Computed values

With PBE+D3(BJ), we obtain for MoReS4 (Cm) (+0.5% biaxial strain in the (100) plane) a lattice parameter a of 12.11 Å, a b of 3.134 Å, a unit cell dimension c of 5.488 Å, a calculated density of 6.621 g/cc, an avg. NN distance r$_{NN}$ of 2.387 Å and a shortest Mo–neighbor distance in the first coordination shell of 2.399 Å.
Calculations on wurtzite gallium(III) phosphide (P6$_3$mc) (under uniaxial strain of +2.4% in the [11-20] direction, other dimensions fixed) with CHGNet 0.3.0 (machine-learned potential) yield an E$_{strained}$ − E$_{unstrained}$ of 4.100 meV/atom and a longitudinal stress in uniaxial tension (+) or compression (−) of 2.436 GPa.
With MACE-MPA-0 (machine-learned potential), we obtain for Ti$_4$IrAu$_3$ (P4/mmm) a lowest optical phonon frequency at Γ (imaginary shown as negative) of -77.18 1/cm.
With SCAN, we obtain for Ti$_3$VNi$_2$Al$_6$ (P2/m) a computed bandgap energy of 0.00 eV.
Calculations on W2Se3Te (P3m1) (+2.4% uniaxial strain along [1-100], other dimensions held) with rev-vdW-DF2 yield a computed lowest direct band-gap energy E$_{dir}$ of 0.982 eV.
With PBE, we obtain for NbW$_2$Mo (Pm) (external pressure of 6 GPa) an electronic DOS in a window of about ±0.2 eV centered on the Fermi energy of 0.424 states/eV per atom and a Fermi velocity averaged over the Fermi surface of 7.596 10⁵ m/s.
As measured, IrAs2 (P21/c) has a = 6.055, b = 6.072, c = 6.159 Å (powder, on the paper's own axes) and a density of 10.92 g/cm³ (iridarsenite). Calculations on iridarsenite (iridium diarsenide) with PBEsol yield a lattice parameter a of 6.066 Å, a b of 6.083 Å, a unit cell dimension c of 6.177 Å, a calculated density of 10.84 g/cc, an avg. NN distance r$_{NN}$ of 2.441 Å and a β angle of the conventional unit cell of 113.2 degrees.
Calculations on MgHfTiO5 (Amm2) (-2.4% uniaxial strain along [001]) with SevenNet-0 (machine-learned potential) yield an E$_{strained}$ − E$_{unstrained}$ of 4.145 meV/atom and a longitudinal stress in uniaxial tension (+) or compression (−) of -4.327 GPa.
Calculations on CuZnO$_2$ (P3m1) with MACE-MPA-0 (machine-learned potential) yield a lowest optical phonon frequency at Γ (imaginary shown as negative) of 67.86 1/cm.
Calculations on Hf$_2$TiS$_6$ (C2/m) (-2% isotropic strain within the (001) plane) with r2SCAN+D3(BJ) yield a lattice parameter a of 18.08 Å, a b of 3.485 Å, a unit cell dimension c of 5.851 Å, a calculated density of 5.380 g/cc, an avg. NN distance r$_{NN}$ of 2.459 Å and a shortest Hf–neighbor distance in the first coordination shell of 2.492 Å.
With r2SCAN, we obtain for La$_3$Ag$_3$Si$_2$Ge (P-6) (+0.5% isotropic strain within the (0001) plane) a strain component in the direction normal to (0001) of -0.404 %.
With HSE06@PBE, we obtain for BaCaZr2O6 (I-42m) a computed lowest direct band-gap energy E$_{dir}$ of 5.575 eV.
Calculations on In$_4$AlP$_3$As$_2$ (R3m) (-1.6% isotropic strain within the (0001) plane) with GFN1-xTB (tight binding) yield a volume of 25.1 Å³ per atom.
With PBE, we obtain for YBi2O4Cl (P4/mmm) (+2.25% uniaxial strain along [001], other dimensions held) (remark: without LO-TO splitting) a highest phonon wavenumber at q = 0 (without LO–TO splitting) of 517 1/cm.
Calculations on a sheet of CaH2O2 with PBEsol (remark: without LO-TO splitting) yield a highest phonon wavenumber at q = 0 (without LO–TO splitting) of 3800 1/cm.
In the lab, Si0.75Ge0.25 (diamond-type random alloy, Fd-3m) shows a highest zone-centre phonon of 502 cm⁻¹ (film, 300 K, Raman scattering). Calculations on GeSi$_3$ (P3m1) ((10-10) in-plane biaxial strain of +2%, no out-of-plane cell relaxation) with PET-OMat-S (machine-learned potential) (remark: without LO-TO splitting) yield a highest phonon wavenumber at q = 0 (without LO–TO splitting) of 467 1/cm.
With PBE, we obtain for a 2D sheet of W$_2$SSe$_3$ a harmonic average of the effective mass of holes over crystal directions of 0.446 m_0.
With rev-vdW-DF2, we obtain for rock-salt vanadium monocarbide (Fm-3m) an electronic DOS in a window of about ±0.2 eV centered on the Fermi energy of 0.562 states/eV per atom and a Fermi velocity averaged over the Fermi surface of 4.687 10⁵ m/s.
Calculations on magnesium peroxide (MgO$_2$) (Pa-3) (+1% isotropic strain within the (110) plane) with LAK yield a volume of 9.6 Å³ per atom.
With PBEsol, we obtain for defect chalcopyrite cadmium gallium telluride a second-order elastic constant C$_{33}$ of 47.23 GPa, a second-order elastic constant C$_{44}$ of 25.27 GPa, a Poisson's ratio (Voigt–Reuss–Hill average) of 0.259, a longitudinal wave velocity of the polycrystalline aggregate of 3.050 km/s, a transverse sound velocity v$_t$ of the polycrystalline aggregate of 1.739 km/s and an elastic-constant Debye temperature T$_D$ of 182.4 K.
Calculations on Ti$_3$NbN$_4$ (P4/mmm) (+2.4% axial strain in the [110] direction) with PBE yield a volume of 10.1 Å³ per atom.
With rev-vdW-DF2, we obtain for TiMo$_3$Se$_3$Te$_5$ (P3m1) (+1.5% isotropic strain within the (0001) plane) an electronic DOS in a window of about ±0.4 eV centered on the Fermi energy of 0.274 states/eV per atom, an E$_{strained}$ − E$_{unstrained}$ of 4.602 meV/atom and an average of the two in-plane principal stresses (tension taken as positive) of 2.153 GPa.
Calculations on zinc-blende GeC (F-43m) with GW (G0W0@PBE) yield a computed lowest direct band-gap energy E$_{dir}$ of 4.186 eV.
With rigid-ion Morse (force field), we obtain for Al2ZnSnO6 (P-6m2) a second-order elastic constant C$_{11}$ of -312.8 GPa, a second-order elastic constant C$_{12}$ of 855.7 GPa, a second-order elastic constant C$_{13}$ of 104.4 GPa, a second-order elastic constant C$_{33}$ of 286.5 GPa and a second-order elastic constant C$_{44}$ of 36.20 GPa.